First-principles data

Within r2SCAN+U, the barium copper uranium oxide Ba2CuUO6 in I4/mmm, No. 139 is found to have a maximum spin moment within an atomic sphere of 0.69 Bohr magnetons.
intermetallic HfTi2Ga in Cmcm, No. 63 was studied in r2SCAN, where its maximum spin moment within an atomic sphere equals 0.60 Bohr magnetons.
RbPuSbO6 in Imma, No. 74 was studied in r2SCAN, where its maximum spin moment within an atomic sphere equals 2.03 Bohr magnetons, its average spin splitting within 1 eV below the valence band maximum equals 0.018 eV, its average spin splitting within 1 eV above the conduction band minimum equals 0.014 eV and its energy of the lowest competing magnetic order relative to the lowest altermagnetic order equals 1.3 meV per magnetic atom.
Within r2SCAN, the iron gold chromium sulfide FeAu2CrS4 in P-3m1, No. 164 is found to have a maximum spin moment within an atomic sphere of 2.62 Bohr magnetons.
potassium pentafluoromanganate(III) in C2/c, No. 15 was studied in r2SCAN+U, where its maximum spin moment within an atomic sphere equals 3.29 Bohr magnetons, its average spin splitting within 1 eV below the valence band maximum equals 0.008 eV, its average spin splitting within 1 eV above the conduction band minimum equals 0.023 eV and its energy of the lowest competing magnetic order relative to the lowest altermagnetic order equals 0.0 meV per magnetic atom.
La12Mn5C15 in P-62m was studied in r2SCAN, where its maximum spin moment within an atomic sphere equals 1.72 Bohr magnetons.
In the lab, CsFe2Se3 (Cmcm) shows an ordered moment of 1.705 μB (single crystal, for Fe, 4 K, single-crystal neutron diffraction). the cesium iron selenide CsFe2Se3 in Cmcm, No. 63 was studied in r2SCAN+rVV10, where its maximum spin moment within an atomic sphere equals 3.19 Bohr magnetons and its energy of the lowest competing magnetic order relative to the lowest altermagnetic order equals -2.1 meV per magnetic atom.
Within r2SCAN, VCr3Ga2C2 in P3m1 is found to have a maximum spin moment within an atomic sphere of 1.61 Bohr magnetons.
Na3FeSiO4(BO3) in P2_1/m, No. 11 was studied in r2SCAN+U, where its maximum spin moment within an atomic sphere equals 3.58 Bohr magnetons.
Within r2SCAN, intermetallic YFe2Al10 in Cmcm, No. 63 is found to have a maximum spin moment within an atomic sphere of 0.85 Bohr magnetons and an energy of the lowest competing magnetic order relative to the lowest altermagnetic order of -5.1 meV per magnetic atom.
Within r2SCAN+rVV10, the rubidium neptunium selenide Rb3NpSe4 in P2/c, No. 13 is found to have a maximum spin moment within an atomic sphere of 2.67 Bohr magnetons.
Within r2SCAN+rVV10, KGdHgTe3 in Cmcm is found to have a maximum spin moment within an atomic sphere of 7.02 Bohr magnetons and an energy of the lowest competing magnetic order relative to the lowest altermagnetic order of -0.7 meV per magnetic atom.
Within r2SCAN, intermetallic La2Mg4CoCu in Amm2, No. 38 is found to have a maximum spin moment within an atomic sphere of 0.60 Bohr magnetons.
In experiments on Mn5O8 (C2/m), the ordered moment is 3.8 μB (for Mn, give or take 0.2, the largest of three sites, at 9 K, by neutron diffraction, on a powder). Within r2SCAN+U, the manganese oxide Mn5O8 in C2/m, No. 12 is found to have a maximum spin moment within an atomic sphere of 4.10 Bohr magnetons.
the sodium zinc cobalt fluoride NaZnCo2F8 in Cmmm, No. 65 was studied in r2SCAN+U, where its maximum spin moment within an atomic sphere equals 2.90 Bohr magnetons.
the thallium lead protactinium chloride Tl2PbPaCl8 in Pmmm, No. 47 was studied in r2SCAN+rVV10, where its maximum spin moment within an atomic sphere equals 0.93 Bohr magnetons.